MACE-MPA-0 (machine-learned potential) predicts that tetragonal Ta2MnPd9 (No. 139) (+1.2% strain applied along the [100] axis) (remark: not the ground state) has an elastic strain energy of 1.665 meV atom⁻¹ and a uniaxial stress (tension positive) of 2.789 GPa. PBEsol predicts that Ag3PO4 (P-43m) has a volume of 14 Å³ per atom. Measurements on Ag3PO4 (P-43n) find a volume of 13.68 Å³/atom (diffraction). HSE06 gives tetragonal Rb2MgCl2Br2 (No. 139) a calculated band gap Eg of 5.7 eV. LDA predicts that Mg2SnO4 (I-42d) (remark: doubtful: it includes the strain energy of another functional's geometry) has an E_form of -2.4 eV/atom. r2SCAN+D3(BJ) gives rhombohedral Bi3Se4 (No. 166) (-2% strain applied along the [0001] axis) a length of lattice vector a of 4.341 angstrom, a unit cell dimension c of 37.00 angstrom, a volumetric mass density of 7.778 g/cm^3, a ⟨dNN⟩ of 2.904 angstrom, a minimum first-shell distance around Se of 2.854 angstrom and a distance from Se to its farthest first-shell neighbor of 3.161 angstrom. When unstrained Bi3Se4 (R-3m) is measured, a = 4.29, c = 41.1 Å. mBEEF predicts that tetragonal Hf3RuRh2 (No. 123) (under 8 GPa) has a calculated band gap Eg of 0.0 eV. r2SCAN gives a 2D sheet of SnInSbTe4 a length of lattice vector a of 4.344 angstrom, a ⟨dNN⟩ of 3.028 angstrom and a thickness between the outermost atoms of 10.83 angstrom. rSCAN predicts that cubic TaPd7 (No. 225) has a density of states within about 0.2 eV of the Fermi energy of 0.720 states/eV per atom. HSE06+D3 predicts that monoclinic C5H13Cl3N2Mn (No. 4) has a volumetric mass density of 1.628 g/cm^3, a ⟨dNN⟩ of 1.267 angstrom, a length of lattice vector a of 6.949 angstrom, a unit cell dimension b of 8.172 angstrom, a unit cell dimension c of 9.746 angstrom and an angle between the a and c axes of the conventional cell of 104.6 degrees. MS2 predicts that cubic LiLuNiPb (No. 216) (+1% (001) biaxial strain) has a volume of 17 Å³ per atom. rSCAN predicts that orthorhombic NbMo3 (No. 71) has a calculated band gap Eg of 0.0 eV. PBEsol+DMFT gives tetragonal CoCu3Ni4 (No. 123) a largest long-lived d-shell local moment in the paramagnetic state of 1.114 Bohr magnetons, a maximum instantaneous local moment of a d shell of 1.691 Bohr magnetons and a quasi-particle mass in units of the bare band mass of 2.375. GLLB-SC gives trigonal Cd3Zn3Se5Te (No. 156) (+1.6% (0001) biaxial strain) a conduction-band effective mass of 0.10 mₑ. r2SCAN predicts that triclinic Mg2ZnCdO4 (No. 2) has a volume of 10 Å³ per atom. HSE06 gives hexagonal CrRhAs (No. 189) (uud state) a density of states within about 0.2 eV of the Fermi energy of 0.219 states/eV per atom, a spin polarisation near the Fermi level of 3.76 % and a highest spin moment of any atom of 3.703 Bohr magnetons. Experimentally, CrRhAs (P-62m) has an ordered moment of 2.21 μB (for Cr, 3.5 K, neutron powder diffraction). HSE06 gives monoclinic Cd4Sn3S2Te5 (No. 8) a calculated min. direct gap of 1.242 eV. PET-OMAD-S (machine-learned potential) predicts that tetragonal LuLiSn2 (No. 129) (keeping the LuZnSn2 lattice) has an isotropic shear modulus μ (Hill approximation) of 28.14 GPa, a Young's modulus (Voigt–Reuss–Hill average) of 72.56 GPa, an elastic tensor component C11 of 92.22 GPa, an elastic tensor component C12 of 63.92 GPa, an elastic tensor component C13 of 38.21 GPa and an elastic tensor component C33 of 68.48 GPa. HSE06 predicts that MgCN2 (R-3m) (-3% uniaxial strain along [0001]) (remark: doubtful) has a conduction-band effective mass of 0.57 mₑ. rVV10 gives monoclinic Cd2Pb4I11Br (No. 6) (remark: doubtful) a conduction-band effective mass of 0.67 mₑ. LDA predicts that monoclinic Cs2CaZn2S4 (No. 12) has a harmonic average of the effective mass of holes over crystal directions of 0.736 mₑ. PBEsol gives Pd6AuAg (P4/mmm) (on the lattice of Pd6AuCu) an elastic tensor component C44 of 102.9 GPa, a Poisson's ratio (Voigt–Reuss–Hill average) of 0.364, a polycrystalline longitudinal elastic wave velocity vl of 4.917 km s⁻¹, a transverse acoustic velocity vT in polycrystalline form of 2.271 km s⁻¹ and an elastic-constant Debye temperature TD of 312.6 K. MS1 predicts that orthorhombic BaSeBr (No. 71) has a calculated band gap Eg of 2.2 eV. r2SCAN+D3(BJ) predicts that CF3I (Cmce) (at 0.5 GPa) has a calculated band gap Eg of 3.7 eV. GAM gives orthorhombic Fe5PtPdNi (No. 71) (remark: doubtful: it includes the strain energy of another functional's geometry) an E_form of 0.0 eV/atom.